nitrogen-deficient layered hexagonal Al<sub>0.75</sub>Sc<sub>0.25</sub>N (no buckling allowed) with Zn at a cation fraction of 18.8% compensated by vacancies at 6.25% of the nitrogen positions, cell and ions relaxed to zero stress, single Al<sub>27</sub>Sc<sub>12</sub>Zn<sub>9</sub>N<sub>45</sub> SQS cell
functional: LDA
remark: not checked against measurements
lattice constant a: 3.413 Å
lattice constant c: 4.231 Å

rutile TiO2 with 4 Mg for Ti and 8 Ta for Ti in 12 formula units, lowest arrangement found, stress-free, space group P42/mnm, the ideal rutile cell's axes a ≤ b
functional: PBEsol
remark: not checked against measurements
lattice constant a: 4.727 Å
lattice constant b: 4.727 Å
lattice constant c: 3.059 Å
volume per formula unit: 34.18 Å³

polar orthorhombic Hf<sub>0.5</sub>Zr<sub>0.5</sub>O<sub>2</sub> (space group Pca2_1) with 12.5% of the cations replaced by V and 6.25% of the anions replaced by N, cell and ions relaxed to zero stress, single Hf<sub>14</sub>Zr<sub>14</sub>V<sub>4</sub>O<sub>60</sub>N<sub>4</sub> SQS cell
functional: PBEsol
remark: not checked against measurements
lattice constant a: 5.287 Å
lattice constant b: 5.005 Å
lattice constant c: 5.047 Å

lutetium-doped wurtzite AlN (8.33% of cation sites), (0001) film, biaxial strain ε = -3%, one quasi-random cation arrangement in an Al<sub>44</sub>Lu<sub>4</sub>N<sub>48</sub> cell
functional: r2SCAN+rVV10
remark: not checked against measurements
lattice constant a: 3.062 Å
lattice constant c: 5.111 Å

RhSnY (space group P-62m, no. 189)
functional: r2SCAN
lattice constant a: 7.562 Å
lattice constant c: 3.807 Å
measured: a = 7.54, c = 3.77 Å (Fe2P type, X-ray diffraction)

layered hexagonal (held flat) GaN with B on 16.7% of the cation sites, clamped to the wurtzite phase's (0001) plane at 0% biaxial strain, one quasi-random Ga40B8N48 cell
functional: r2SCAN
remark: not checked against measurements
lattice constant a: 3.076 Å
lattice constant c: 5.432 Å

L12 Al<sub>3</sub>Li
functional: r2SCAN
lattice constant a: 4.0009 Å
measured: a = 4.01 Å (δ' (L12))

Al5Mo (space group R-3c)
functional: RPBE
lattice constant a: 4.980 Å
lattice constant c: 26.4585 Å
measured: a = 4.951, c = 26.23 Å (diffraction)

AlCuPt<sub>2</sub> (space group P4/mmm, no. 123)
functional: RPBE
lattice constant a: 4.020 Å
lattice constant c: 3.565 Å

Al<sub>0.67</sub>Sc<sub>0.33</sub>N in the flat-layer P6_3/mmc-type hexagonal structure (planarity imposed), cation sites 18.8% occupied by Si and 6.25% vacant for charge neutrality, cell and ions relaxed to zero stress, single Al<sub>20</sub>Sc<sub>16</sub>Si<sub>9</sub>N<sub>48</sub> SQS cell
functional: PBEsol
remark: not checked against measurements
lattice constant a: 3.394 Å
lattice constant c: 4.291 Å

layered hexagonal (held flat) ZnO, clamped to the wurtzite phase's (0001) plane at -1% biaxial strain
functional: LDA
remark: not checked against measurements
lattice constant a: 3.156 Å
lattice constant c: 4.890 Å

hcp Re
functional: RPBE
remark: the lattice has imaginary phonons at 295 K in one or more functionals
lattice constant a: 2.7851 Å
lattice constant c: 4.5003 Å
measured: a = 2.76, c = 4.45 Å